Task: estimate the HSE06 result for Cu₃Ru [Cmmm].
Answer: average DOS within approximately ±0.2 eV of the Fermi level 0.191 states/eV per atom, G_VRH 66.80 GPa, aggregate Young's modulus Y (VRH) 178.0 GPa, VRH Poisson's ratio 0.332, longitudinal sound speed in the polycrystalline material 5.215 km s⁻¹ and transverse elastic wave velocity in the polycrystal 2.613 km s⁻¹

Task: estimate the LDA result for YRh3Al2 [P6/mmm].
Answer: V/N 16.1 A^3/atom

Experiment gives ZrO (Fm-3m) a volume of 12.33 Å³/atom (diffraction).
Task: estimate the optPBE-vdW result for hexagonal ZrO [P6̄2m].
Answer: V/N 13.1 A^3/atom

Task: estimate the HSE06 result for TiZr2N [Immm].
Answer: average DOS within approximately ±0.4 eV of the Fermi level 0.441 states/eV per atom and maximum zone-centre phonon frequency ω_max of the modelled cell 633.1 1/cm

Task: estimate the HISS+SOC result for ZnTiMg [P4/nmm].
Answer: V/N 17.5 A^3/atom

Task: estimate the vdW-DF3-opt1 result for ordered Cs₀.₅Rb₀.₅MgSb [P4mm].
Answer: formation energy from the elements -0.66 eV/atom

Q: What does HSE06 give for ordered ZnGeP₀.₅As₁.₅ [C2]?
A: The computed electronic band gap is 1.30 eV.

Q: What does r2SCAN give for Sc₄CS₂ [Cmmm]?
A: The theoretical density is 3.297 g/cm³, the mean nearest-neighbour distance is 2.370 angstrom, the a is 7.228 angstrom, the lattice parameter b is 10.11 angstrom, the unit-cell parameter c is 3.529 angstrom and the average first-shell bond length around the Sc site is 2.467 angstrom.

Q: What does EAM (force field) give for Ag3Cu [Pm-3m]?
A: The lowest ω_opt(Γ) (< 0 if imaginary) is 112.7 1/cm.

Q: What does PET-OMat-S (machine-learned potential) give for In₂CuAgSe₄ [I4̄2m]?
A: The G_VRH is 16.59 GPa, the aggregate Young's modulus Y (VRH) is 44.71 GPa, the single-crystal elastic constant C11 is 62.21 GPa, the single-crystal elastic constant C12 is 43.77 GPa, the single-crystal elastic constant C13 is 41.88 GPa and the single-crystal elastic constant C33 is 60.83 GPa.

Q: What does GFN1-xTB (tight binding) give for ordered Ga₀.₇₅Al₀.₂₅P₀.₂₅As₀.₇₅ [Pmm2] ((001) plane strained biaxially by +1.5%)?
A: The elastic strain energy is 2.658 meV/atom and the average in-plane stress (σxx + σyy)/2 (tensile > 0) is 1.218 GPa.

Q: What does SevenNet-0 (machine-learned potential) give for CuMoZrHf [P4mm] (remark: doubtful: it relaxed to a cell whose proportions differ from the given one's by over 8%)?
A: The lowest ω_opt(Γ) (< 0 if imaginary) is 68.14 1/cm.

Q: What does PET-OMat-S (machine-learned potential) give for La2Co2AlSi [P4mm]?
A: The formation energy from the elements is -0.51 eV/atom.

As measured, CuScO2 (R-3m) has a volume of 12.75 Å³/atom (diffraction).
Task: estimate the PBEsol result for delafossite CuScO₂ [R3̄m].
Answer: V/N 12.6 A^3/atom

Task: estimate the optB88-vdW result for ZnY₂Sb₄ [P4̄m2].
Answer: V/N 27.2 A^3/atom

Q: What does r2SCAN give for In5GaAs2Sb4 [C2] (+3% biaxial strain in the (001) plane) (remark: without LO-TO splitting)?
A: The top zone-centre optical mode is 204 1/cm.